According to mBEEF, a (001)-oriented surface of YZr4N4 (I4/m) (4.5 Å thick layer) has a theoretical VBM–CBM gap of 0.00 eV.
At the HSE level, a (110)-oriented surface of TaPt (P4/nmm) (9.4 Å thick layer) shows a theoretical VBM–CBM gap of 0.00 eV. Measurements on bulk TaPt (phase not stated) find a band gap of 0 eV (a metal, no gap).
At the HSE level, Cu4Mg2SiGeSe3S5 (Cm) shows a theoretical VBM–CBM gap of 2.03 eV.
According to HSE06+D3, a two-dimensional (2D) nanosheet of VNICl3 (P-1) (number of layers: 2) has a theoretical VBM–CBM gap of 2.45 eV.
At the HSE03 level, a (010)-oriented surface of Pd5NiGeSi2 (Amm2) (5.6 Å thick layer) shows a theoretical VBM–CBM gap of 0.00 eV.
According to HSE06+D3, a two-dimensional (2D) nanosheet of bismuth telluride (R3m) (1 monolayer) has a theoretical VBM–CBM gap of 1.32 eV. When Bi2Te3 (rhombohedral tetradymite, R-3m) is measured, the band gap is 0.14 eV (film, 10 layers, 300 K, ARPES).
According to revPBE0, SrCaSe2S2 (Pnc2) has a theoretical VBM–CBM gap of 2.56 eV.
At the HSE level, the (010) surface of Ag2CdSiS3Se (Cm) (11.7 Å film) shows a theoretical VBM–CBM gap of 2.32 eV.
At the LDA level, a (0001)-oriented surface of Fe2Co2Ge (R-3m) (12.4 Å thick layer) shows a theoretical VBM–CBM gap of 0.00 eV.
According to r²SCAN, the (110) surface of MgPtAs (F-43m) (10.7 Å film) has a theoretical VBM–CBM gap of 0.00 eV.
According to HSE, Mg4S2SeTe (P4mm) has a theoretical VBM–CBM gap of 1.82 eV.
At the HSE level, the (010) surface of AgAlS2 (Pna21) (7.9 Å film) shows a theoretical VBM–CBM gap of 3.28 eV. Experimentally, bulk AgAlS2 (I-42d) has a band gap of 3.13 eV (single crystal, room-temperature gap).